nickel | LDA (VWN) | density of states within about 0.2 eV of the Fermi level 1.680 states/eV per atom | mean Fermi velocity 2.824 10⁵ m/s | spin polarisation near the Fermi level -79.01 % | largest spin moment on one atom 0.633 μB; vs experiment: ordered moment = 0.6 μB (for Ni, reduced to saturation at 0 K)
vanadium trichloride, 2D sheet | PBEsol | work function 5.72 eV
PdNiSi2 (space group Pmn21), -3% biaxial strain in the (100) plane | r2SCAN | theoretical band gap 0.00 eV
Cu2S (space group P43212), +1% uniaxial strain along [110] | r2SCAN | theoretical band gap 0.87 eV; vs experiment: unstrained Cu2S (phase not stated): band gap = 1.2 eV (0 K)
monoclinic InGa3N4 (space group Cm), -1% biaxial strain in the (100) plane | LDA | hole mass (harmonic mean over directions) 0.293 m_e
tetragonal Na4MnN2S (space group P4/mmm), at 4.5 GPa | r2SCAN | density of states within about 0.2 eV of the Fermi level 0.226 states/eV per atom
rhombohedral Ni4GeSi3 (space group R3), -0.5% biaxial strain in the (11-20) plane | MACE-MPA-0 (machine-learned potential) | energy relative to the unstrained cell 0.474 meV/atom | mean in-plane stress, positive in tension -1.287 GPa
SrCaTi2O6 (space group I-42m), -0.5% uniaxial strain along [110] | PBE | theoretical smallest direct gap 2.177 eV